DFT results

Crystal	Space group	Theory	Remark	Result	experiment
ZrTi2Pd	P4/mmm	DFT-PBEsol	-	theoretical energy band gap 0.00 eV	-
cubic KAuTe	F-43m	DFT (LDA)	-	E<sub>form</sub> -0.40 eV per atom	-
tetragonal Ca<sub>2</sub>AlBiO<sub>6</sub>	I4/m	DFT-PBEsol	-	volume 11.8 A^3/atom	-
monoclinic VSeCl	P2<sub>1</sub>/m	HSE06+D3(BJ)	doubtful: the cell isn't fully relaxed	largest single-site spin moment (m<sub>max</sub>) 1.987 μB	-
Mn	R-3m	PET-OMAD-S (machine-learned potential)	-	volume 10.3 A^3/atom	Mn (I-43m): volume 12.20 Å³/atom (diffraction)
trigonal CsRbSeF<sub>6</sub>	P3m1	DFT-r2SCAN	without LO-TO splitting	highest Γ-point phonon frequency 531 cm⁻¹	-
tetragonal ordered BeSe<sub>0.25</sub>S<sub>0.75</sub>	I4mm	RPA@r2SCAN	-	E<sub>form</sub> -1.09 eV per atom	-
monoclinic Cu<sub>3</sub>AlGa<sub>2</sub>S<sub>6</sub>	C2/m	PET-OMAD-S (machine-learned potential)	-	bulk modulus 75 GPa	-